Simulation summary

Crystal & Symmetry & experiment & Method & Remark & Result \\
\hline
rock-salt rubidium iodide & Fm$\bar{3}$m & C44 = 2.78 GPa (cubic, single crystal, 300 K) & DFT-LDA & - & elastic constant C$_{33}$ 37.7 GPa; elastic constant C$_{44}$ 2.7 GPa; elastic constant C$_{66}$ 2.7 GPa \\
phosphoric acid & P2$_{1}$/c & volume = 9.01 Å³/atom (295 K, diffraction) & B3LYP & - & mean atomic volume 11.6 Å³/atom \\
L10 RhTi & - & - & RPBE & - & spin moment at the Ti site 0.00 μB \\
erbium orthoferrite & Pnma & volume = 11.15 Å³/atom (diffraction) & B3LYP & - & mean atomic volume 11.3 Å³/atom \\
InKS$_{2}$ & C2/c & volume = 27.91 Å³/atom (diffraction) & HSEsol & - & mean atomic volume 27.6 Å³/atom \\
zirconium dodecaboride & Fm$\bar{3}$m & volume = 7.82 Å³/atom (293 K, diffraction) & HSEsol & - & mean atomic volume 7.6 Å³/atom \\
D019 InSc$_{3}$ & - & volume = 23.13 Å³/atom (diffraction) & r²SCAN+D4 & - & mean atomic volume 22.9 Å³/atom \\
rutile zinc fluoride & - & refractive index = 1.497 (rutile, single crystal) & GGA-PBEsol & of the electrons alone, at long wavelengths & real part of the refractive index 1.62; birefringence δ 0.0343 \\